DFT results

r²SCAN+rVV10 gives Sr2BiI (space group R-3m) a calculated band gap of 1.26 eV.

hybrid DFT (HSE06) predicts that Cs4As3 (space group Cmcm) has a calculated band gap of 0.75 eV.

Experimentally, Al2SiO5 (Pnma) has a band gap of 9.1 eV (single crystal, XPS valence edge plus core-level electron energy loss onset). GW (G0W0 from r²SCAN) predicts that sillimanite (Al$_2$SiO$_5$) has a calculated band gap of 8.69 eV.

hybrid DFT (HSE06) gives lanthanum molybdenum oxide (La$_3$MoO$_7$) (space group Cmcm, No. 63) a calculated band gap of 1.43 eV.

hybrid DFT (HSE06) gives Cs2FeTe3 (space group Cmcm) a calculated band gap of 0.00 eV.

hybrid DFT (HSE06) predicts that scandium hafnium nitride (Sc$_4$HfN$_4$) (space group R$\bar{3}$m, No. 166) has a calculated band gap of 0.00 eV.

In experiments on CeS (Fm-3m), the band gap is 0 eV (cubic, metallic, no gap). hybrid DFT (HSE06) predicts that rocksalt cerium monosulfide has a calculated band gap of 0.00 eV.

DFT (r2SCAN) predicts that YAg$_6$Al$_6$ intermetallic (space group Immm, No. 71) has a calculated band gap of 0.00 eV.